Crystal & Symmetry & Case & Theory & Remark & Computed min. direct gap [eV] & experiment \\
\hline
Ge1 N4 Si2 (010) & P2$_{1}$/m, no. 11 & 4.4 Å film & HSE06@PBE & - & 2.020 & - \\
GeSiO4 & I41md & (110) surface, 4.3 Å film & r2SCAN+rVV10 & - & 3.962 & - \\
β-GaSe & P6$_{3}$/mmc, no. 194 & sheet, 1 layer & HSE06@PBE & - & 2.962 & bulk GaSe (P63/mmc): smallest direct gap 1.97 eV (powder, diffuse reflectance) \\
Cd4SSeTe2 & R3m & (11-20) surface, 4.4 Å film & HSE & - & 2.807 & - \\
S1 Sb4 Se2 Te3 & Cm, no. 8 & sheet, 1 layer & PBE+D3 & - & 0.970 & - \\
Hf1 S1 Se1 & Cm, no. 8 & sheet, 2 layers & PBE0@PBE & - & 2.308 & - \\
α-cristobalite GeO$_{2}$ & - & - & HSE06@PBE & - & 5.420 & GeO2 (rutile, P42/mnm): band gap 4.68 eV \\
Al1 As2 In4 P3 & Cm, no. 8 & - & HSE06@PBE & - & 1.315 & - \\
Cd1 Pb1 S1 Se1 & R3m, no. 160 & - & vdW-DF-C09 & - & 0.963 & - \\
FeSi-type RuSi & - & - & HSE & doubtful: the step to a band edge, which was taken from another method's bands, may not hold here & 0.739 & band gap 0.31 eV (activated resistivity) \\
Sb4 Se3 Te3 & Pm, no. 6 & sheet, 2 layers & r2SCAN+D3(BJ) & - & 0.836 & - \\
rock-salt BaO & Fm-3m & - & GGA-PBE & - & 2.032 & smallest direct gap 3.98 eV (NaCl type, single crystal, 2 K, direct gap at X point) \\
Ga2AlP3 & Imm2 & (010) surface, 11.7 Å film & DFT-LDA & - & 1.695 & - \\
As1 Ge1 Se1 & Pnna, no. 52 & sheet, 1 layer & PBE+D3(BJ) & - & 1.917 & - \\
Ga1 In1 Se2 & P3m1, no. 156 & sheet, 1 layer & HSE06@PBE & - & 2.454 & - \\
2H-GaP (10$\bar{1}$0) & - & 9.9 Å film & GGA-PBE & - & 1.532 & GaP (P63mc): band gap 2.19 eV (nanostructure, film, 10 K, photoluminescence excitation) \\
wurtzite-derived ZnSiN$_{2}$ (010) & - & 15.6 Å film & GGA-PBEsol & - & 2.844 & - \\
Ge1 N2 Sn1 & Ima2, no. 46 & - & r2SCAN+rVV10 & - & 1.738 & - \\
As1 Ga5 N1 P3 (100) & Imm2, no. 44 & 7.5 Å film & GGA-PBEsol & - & 0.436 & - \\
pseudobrookite MgTi$_{2}$O$_{5}$ (001) & - & 10.1 Å film & rev-vdW-DF2 & - & 2.506 & bulk MgTi2O5 (Cmcm): band gap 3.6 eV (298 K) \\
Ge1 O4 Sn1 (010) & Cmmm, no. 65 & 13.1 Å film & GGA-PBE & - & 1.054 & - \\
Si1 Te2 (110) & I$\bar{4}$2d, no. 122 & 20.0 Å film & PBE0@PBE & - & 2.362 & - \\
Ca1 O6 Sr1 Ti2 & - & (100) film, about 8 Å thick, with Se for the outermost O & PBE0+D3(BJ) & - & 2.527 & - \\
In3Al3SbP2As3 & P31m & (10-10) surface, 18.6 Å film & r²SCAN & - & 1.393 & - \\